Simulation summary

We ran r²SCAN on MoPb2 [P6222] and found that its atomic volume is 22 A^3/atom.
We ran rVV10 on L10 PdPt (ε_biax = -1.5% in the (001) plane, all other strains zero) (remark: without LO-TO splitting) and found that its highest-frequency Γ mode without LO–TO splitting is 209 cm^-1.
We ran GGA-PBEsol on orthorhombic In4TeSe2S [No. 42] ((001) biaxial strain, ε = -1%) and found that its total energy per atom referenced to zero strain is 1.121 meV atom⁻¹ and its mean in-plane stress (negative in compression) is -0.673 GPa.
We ran rVV10 on hexagonal ReAsBr [No. 187] and found that its heat of formation is 0.3 eV per atom.
When Ga3AlO6 [Cm] is calculated with MACE-MPA-0 (machine-learned potential), the atomic volume is 11 A^3/atom.
When AgInBi2 [Immm] is calculated with PET-OMAD-S (machine-learned potential), the atomic volume is 27 A^3/atom.
We ran r²SCAN on a nanosheet of Ti2Cl3Br3 and found that its maximum spin magnetic moment on a single atom is 0.825 Bohr magnetons.
When a nanosheet of MoSnSe4 is calculated with GGA-PBE, the avg. NN distance rNN is 2.592 angstrom, the distance between the outermost atomic planes is 3.356 angstrom, the length of lattice vector a is 3.443 angstrom, the b-axis length is 6.675 angstrom and the average of the 6 shortest interatomic distances from the Sn site is 2.832 angstrom.
When monoclinic NiPdGeSi [No. 6] is calculated with PET-OMat-S (machine-learned potential), the atomic volume is 14 A^3/atom.
When SmNi6Sn6 [P6/mmm] is calculated with GGA-PBE, the heat of formation is -0.3 eV per atom.
We ran GGA-PBE on MnAl4 [Im-3m] and found that its magnetization M is 0.0 Bohr magnetons per atom.
When C15 Pt2Na [No. 227] is calculated with GGA-PBEsol, the isotropic aggregate VP is 4.322 km/s, the transverse sound velocity vt of the polycrystalline aggregate is 2.432 km/s and the Debye temperature derived from elastic moduli is 310.7 K.
When Mn2FeNi [P2/m] (+0.8% biaxial strain in the (001) plane) is calculated with GGA-PBE (remark: doubtful), the maximum first-shell bond length around nickel is 2.545 angstrom and the lattice strain perpendicular to the (001) planes is -0.229 %.
When trigonal In3P2As [No. 156] ((0001) biaxial strain, ε = -0.75%) is calculated with GFN1-xTB (tight binding), the atomic volume is 27 A^3/atom.
When monoclinic TiZrHf2Si4 [No. 6] ([010]–[001] shear strain: +0.75%) is calculated with GGA-PBE, the DOS near EF (about ±0.2 eV) is 0.253 states/eV per atom.
We ran GGA-PBEsol on orthorhombic SrBa3Si8 [No. 65] ((001) biaxial strain, ε = +1.6%) and found that its atomic volume is 24 A^3/atom.
When Co3Ir [Pmm2] is calculated with GGA-PBE, the atomic volume is 12 A^3/atom.
When InAlO3 [R3] is calculated with GGA-PBEsol (remark: doubtful: it includes the strain energy of another functional's geometry), the heat of formation is -2.3 eV per atom.
We ran PET-MAD-S 1.6 (machine-learned potential) on LiZn [R-3m] and found that its atomic volume is 14 A^3/atom. In the lab, LiZn (Fd-3m) shows a volume of 15.14 Å³/atom (diffraction).
When tetragonal Pt5CoFe2 [No. 123] (cell parameters taken from Fe2CoNi5) is calculated with GGA-PBEsol, the spin polarisation in the vicinity of the Fermi level is -20.66 % and the maximum spin magnetic moment on a single atom is 2.418 Bohr magnetons.
When cubic Al2PdLi [No. 225] (at 5 gigapascals) is calculated with rev-vdW-DF2, the atomic volume is 13 A^3/atom. When Al2PdLi (Fm-3m) at ambient pressure is measured, the volume is 13.81 Å³/atom (diffraction).
We ran PET-OMAD-S (machine-learned potential) on TiTaNbRu3 [Pmm2] (-2.25% biaxial strain in the (001) plane) and found that its atomic volume is 15 A^3/atom.
We ran RPBE on trigonal CSi5 [No. 156] (at 3 gigapascals) and found that its calculated band gap is 0.0 eV.
When half-Heusler lithium zinc phosphide ((001) biaxial strain, ε = -2%) is calculated with GGA-PBE, the minimum optical phonon frequency ω_min at the Γ point (imaginary modes negative) is 229.8 cm^-1, the mean high-frequency relative permittivity is 9.853 and the n∞ (orientational average) is 3.139.